First-principles data

Compound; Space group; Case; Functional; Calculated bandgap energy [eV]; measured
rhombohedral silver copper oxide (AgCu3O2); #166; -; HSEsol; 1.88; -
monoclinic BiSb3Te6; #6; atomically thin sheet, layer number N = 1; PBE+D3(BJ); 0.80; bulk BiSb3Te6 (alloy, R-3m): band gap = 0.17 eV (FTIR absorption edge)
β-Ga2O3 (100); -; 11.9 Å thick; PBE0@PBE; 4.73; bulk Ga2O3 (β, C2/m): optical gap = 4.7 eV (single crystal, (100) face, UV transmission)
GeSb2Se2Te2; R3m; sheet, 1 layer; r²SCAN; 0.77; -